formula  symmetry  case  functional  remark  result  experiment
In2Ni  Fm-3m  biaxial ε∥ = +2%, (001) plane  DFT (r2SCAN)  without LO-TO splitting  highest-frequency Γ mode without LO–TO splitting 168 1/cm  -
Au3MgZr2  P4/mmm  -  HISS  -  calculated VBM–CBM gap 0.00 eV  -
CuAu-ordered CuInS2  P-4m2  -1% biaxial strain in the (001) plane  HISS  -  volume per atom 21.1 A^3/atom  unstrained CuInS2 (I-42d): volume 21.22 Å³/atom (diffraction)
AlBeP3Si  Cc  -  DFT (r2SCAN)  -  orientationally averaged effective hole mass (harmonic average) 0.448 m₀; largest normal-mode wavenumber at the simulation cell's Brillouin-zone center 568.2 1/cm  -
Ba2Cd3Ge  R-3m  -  DFT-PBEsol  -  formation energy per atom -0.36 eV per atom  -
AgGaTe2 (silver gallium telluride)  R3m  constrained to the AgInTe2 lattice  hybrid DFT (HSE06)  -  density of states within about 0.2 eV of the Fermi energy 0.143 states/eV per atom  -
AsCaCdH  P6_3mc  -  DFT-PBEsol  doubtful  εs 16.5  -
CdLaY2  Pmm2  -  HISS+SOC  -  calculated VBM–CBM gap 0.00 eV  -
Ga2NAs  R3m  -  WC  -  volume per atom 17.0 A^3/atom  -
AuBS2  P2_1  -  DFT-PBEsol  -  transverse elastic wave velocity in the polycrystal 2.365 km/s; Debye temperature from elastic constants 302.2 K  -
ZrS3  P21/m  +2% uniaxial strain along [100], other dimensions held  DFT (LDA)  -  strain energy per atom 2.751 meV atom⁻¹; stress along the uniaxial loading direction (positive for tension) 2.145 GPa  -
AgPtTa6  Pm-3  -  optB88-vdW  -  volume per atom 17.7 A^3/atom  -
AuCuPtTi  I-4m2  -  PET-MAD-S 1.6 (machine-learned potential)  without LO-TO splitting  highest-frequency Γ mode without LO–TO splitting 227 1/cm  -
rhombohedral LaAlO3  R-3c  +2% uniaxial strain along [11-20]  hybrid DFT (HSE06)  -  calculated VBM–CBM gap 4.99 eV  unstrained LaAlO3 (rhombohedral perovskite, R-3c): band gap 5.5 eV (single crystal, 300 K, VUV optical absorption)
Nb2InC MAX phase  P63/mmc  -  hybrid DFT (HSE06)  -  density of states within about 0.2 eV of the Fermi energy 0.351 states/eV per atom  -
At3In  C2/m  -  r²SCAN+D3(BJ)  -  volume per atom 43.0 A^3/atom  -